Relaxed structures from a DFT study of I on Se's site in MoSe2 (P63/mmc)

They can include metastable forms and reference structures, such as a clean host or a free molecule. Learned potentials proposed many of the starting structures, and made any amorphous part.

A periodic cell (IMo18Se35, charge -1, net moment 2 μB), relaxed in DD-RSH-CAM:
54
Lattice="9.916 0 0 4.958 8.5875 0 0 0 13.0926" pbc="T T T"
Se 4.96 0.95 1.614
Se 1.654 0.952 1.613
Se 8.266 0.952 1.612
Se 3.307 3.816 1.615
Se 6.612 3.815 1.615
Se 9.918 3.814 1.616
Se 4.96 6.675 1.618
Se 8.265 6.677 1.615
Se 11.57 6.676 1.615
Mo 3.305 1.905 3.25
Mo 6.608 1.902 3.25
Mo 9.913 1.9 3.253
Mo 4.955 4.762 3.255
Mo 8.259 4.767 3.252
Mo 11.569 4.766 3.252
Mo 6.61 7.625 3.252
Mo 9.913 7.626 3.255
Mo 13.218 7.627 3.251
Se 1.664 0.948 4.881
Se 8.257 0.948 4.882
Se 4.96 0.953 4.892
Se 3.306 3.813 4.893
Se 6.614 3.812 4.892
Se 9.918 3.822 4.883
Se 4.959 6.676 4.893
Se 8.265 6.677 4.892
Se 11.572 6.677 4.894
I 9.923 1.909 7.855
Se 3.326 1.901 8.224
Se 6.597 1.899 8.22
Se 4.96 4.771 8.196
Se 8.234 4.801 8.197
Se 11.581 4.788 8.22
Se 6.621 7.591 8.198
Se 9.912 7.626 8.227
Se 13.209 7.608 8.206
Mo 3.337 3.833 9.842
Mo 6.604 3.833 9.841
Mo 4.962 6.668 9.842
Mo 1.723 0.879 9.859
Mo 8.218 0.902 9.859
Mo 4.966 0.953 9.855
Mo 9.893 3.929 9.862
Mo 8.254 6.673 9.86
Mo 11.579 6.682 9.855
Se 9.927 1.919 11.409
Se 3.312 1.916 11.487
Se 6.613 1.914 11.488
Se 4.962 4.77 11.49
Se 8.234 4.78 11.504
Se 11.588 4.769 11.49
Se 6.606 7.606 11.504
Se 9.915 7.628 11.489
Se 13.226 7.619 11.5

A periodic cell (IMo18Se35, net moment 1 μB), relaxed in DD-RSH-CAM with forces of up to 0.24 eV/Å left:
54
Lattice="9.916 0 0 4.958 8.5875 0 0 0 13.0926" pbc="T T T"
Se 1.652 0.952 1.621
Se 4.959 0.951 1.62
Se 8.266 0.952 1.622
Se 3.308 3.816 1.62
Se 6.611 3.815 1.621
Se 9.918 3.814 1.623
Se 4.959 6.674 1.621
Se 8.265 6.676 1.621
Se 11.569 6.677 1.62
Mo 3.305 1.904 3.255
Mo 6.606 1.904 3.256
Mo 9.914 1.901 3.26
Mo 4.956 4.763 3.26
Mo 8.258 4.766 3.257
Mo 11.569 4.767 3.256
Mo 6.609 7.624 3.256
Mo 9.913 7.626 3.258
Mo 13.219 7.623 3.256
Se 1.663 0.947 4.885
Se 8.257 0.946 4.887
Se 4.959 0.952 4.894
Se 3.307 3.814 4.896
Se 6.612 3.813 4.897
Se 9.918 3.823 4.886
Se 4.959 6.675 4.896
Se 8.264 6.677 4.895
Se 11.571 6.677 4.895
I 9.912 1.92 7.908
Se 3.324 1.897 8.223
Se 6.583 1.899 8.205
Se 4.963 4.761 8.195
Se 8.232 4.795 8.186
Se 11.588 4.795 8.208
Se 6.619 7.583 8.188
Se 9.905 7.627 8.211
Se 13.207 7.6 8.201
Mo 4.967 0.948 9.849
Mo 8.248 0.935 9.813
Mo 3.325 3.835 9.841
Mo 6.616 3.814 9.838
Mo 9.893 3.908 9.838
Mo 4.959 6.666 9.836
Mo 8.256 6.669 9.848
Mo 11.568 6.684 9.844
Mo 1.718 0.864 9.859
Se 9.942 1.916 11.403
Se 3.315 1.915 11.482
Se 6.631 1.895 11.473
Se 4.967 4.763 11.483
Se 8.256 4.768 11.494
Se 11.581 4.772 11.479
Se 6.61 7.597 11.504
Se 9.911 7.625 11.486
Se 13.224 7.638 11.47
